DFT results

According to r2SCAN meta-GGA, a neutral Au antisite on the Nb site (site 2 of 7) in Au3Nb13 (Amm2, #38) (32-atom supercell, Nb-rich conditions) has a formation energy of 0.32 eV.
According to SCAN+rVV10, P replacing O (site 1 of 3) in lanthanum fluoride molybdate (C2/m, #12) (1 out of 16) has a theoretical widest gap near the Fermi level of 1.126 eV and a theoretical gap between filled and empty levels of 0.895 eV.
According to r2SCAN meta-GGA, a neutral Sr vacancy in Sr2MgIr3Sb4 (P-4m2) (30-atom cell) has a mean outward shift of the defect site's first shell of neighbours of -0.030 Å and a largest shift of a host atom of 0.206 Å.
According to PET-OMat-S+D3(BJ) (machine-learned potential), a neutral Ar interstitial defect in RbGeF2Cl (P2_1/m, #11) (40 atoms per supercell, pure elements as reference) has a formation energy of 0.84 eV.
At the rVV10 level, a (11-20) slab of Y2Mg6Ca (P6/mmm, #191) (13.5 Å slab) (remark: doubtful: it includes the strain energy of another functional's geometry) shows a surface energy of 0.91 J/m².
At the r2SCAN meta-GGA level, AlAg4Au (Cmmm, #65) shows a lattice constant a of 3.919 Å, a lattice constant b of 12.71 Å and a lattice constant c of 4.064 Å.
At the DFT (PBEsol) level, Ca2Nb2O7 (Fd-3m) shows a lattice constant a of 10.40 Å. Experimentally, it has a = 10.34 Å (diffraction).
According to SevenNet-0 (machine-learned potential), rock-salt lanthanum arsenide has a highest zone-centre vibration of the computed cell of 130.1 cm⁻¹.
According to WC, a (001) slab of PoSe3 (Im-3m, #229) (14.7 Å slab) (remark: doubtful: it includes the strain energy of another functional's geometry) has a surface energy of 0.30 J/m².
At the HISS level, Ga2AgLiSe4 (I-4, #82) shows a theoretical widest gap near the Fermi level of 2.827 eV and a theoretical gap between filled and empty levels of 2.827 eV. In experiments on Li0.5Ag0.5GaSe2 (alloy, I-42d), the band gap is 2.2 eV.
According to DFT (PBEsol), Cu2Zr2SiGeAs2 (P-4m2, #115) has a volume of 16.0 Å³ per atom.
At the MACE-MPA-0 (machine-learned potential) level, the neutral Co vacancy (site 4 of 4) in NiCo7Fe8 (I4/mmm, #139) (32 atoms per supercell, pure elements as reference) shows a formation energy of 1.70 eV.
According to SOGGA, a (010)-cut slab of Ni2VGe (roughly 8 angstroms thick, using the ordered phase's crystallographic axes, outermost nickel atoms replaced by platinum) has a work function of 4.76 eV.
At the r2SCAN meta-GGA level, a neutral As antisite on the Al site (4-fold site) in AlIn3N2As2 (Pm, #6) (32 atoms per supercell, pure elements as reference) shows a formation energy of 2.43 eV.
According to PET-OMat-S (machine-learned potential), Zr3VNi8Ga4 (Pm-3m) has a bulk modulus of 158 GPa.
According to optB88-vdW, Cu replacing Ir (site 1 of 3) in Ir4ScLa2Sb3 (C222, #21) (1 out of 12) (remark: doubtful: it includes the strain energy of another functional's geometry) has a substitution energy of -0.14 eV.
According to HISS, a (010) slab of scandium vanadate (P2/c, #13) (10.4 Å slab) has an electron affinity of 4.87 eV.
At the rev-vdW-DF2 level, the (110) surface of Ta5W4Ru (P4/mmm) (6.8 Å film) shows a theoretical band gap of 0.00 eV.
According to HSE06 hybrid DFT, TmPtP (P-6m2) has a theoretical band gap of 0.00 eV.
At the HSE06+D3 level, SnHf4Se9Te (Cm, #8) shows a theoretical smallest direct gap of 1.016 eV.
At the PET-OMAD-S (machine-learned potential) level, a (11-20) slab of CuKSe (P6_3/mmc, #194) (6.2 Å slab) shows a surface energy of 0.39 J/m².
According to SCAN+rVV10, CoTi3 (Cmcm, #63) has a density of states within about 0.4 eV of the Fermi level of 1.218 states/eV per atom.
At the HSE06 hybrid DFT level, a neutral vanadium antisite on the Nb site in VNbC (C2/m, #12) (36 atoms per supercell, pure elements as reference) (remark: doubtful: it includes the strain energy of another functional's geometry) shows a formation energy of 0.17 eV.
At the DFT (PBEsol) level, a neutral Rh vacancy in FeRhNi2 (P4/mmm) (32-atom cell, from the pure elements) shows a formation energy of 1.94 eV.
According to DFT (PBEsol), K4ZnAsP (R3m) has a bulk modulus of 17 GPa.
According to BEEF-vdW, Cu2BSe3 (Cmc2_1, #36) (remark: doubtful: it includes the strain energy of another functional's geometry) has a formation energy of -0.10 eV per atom.
According to r2SCAN meta-GGA, the (100) surface of Ti2Ni2CuAl5 (P4/mbm) (8.7 Å film) has a work function of 4.42 eV.
At the WC level, NbTiZrSb (I4/mmm, #139) shows a density of states within about 0.4 eV of the Fermi level of 0.783 states/eV per atom.
At the rev-vdW-DF2 level, TaHf2Te6 (C2/m, #12) shows a density of states within about 0.2 eV of the Fermi level of 0.459 states/eV per atom.
According to DFT (PBEsol), the (100) surface of ZrMn2B2 (I4/mmm) (8.4 Å film) has a work function of 4.40 eV.
According to r2SCAN+D3(BJ), a sheet of CuClI (C2/m) (1 layer) has a density of states within about 0.2 eV of the Fermi level of 0.734 states/eV per atom.
According to PET-OMat-S (machine-learned potential), a (010) slab of Rb2HOBr (P2_1/m, #11) (8.8 Å slab) has a surface energy of 0.19 J/m².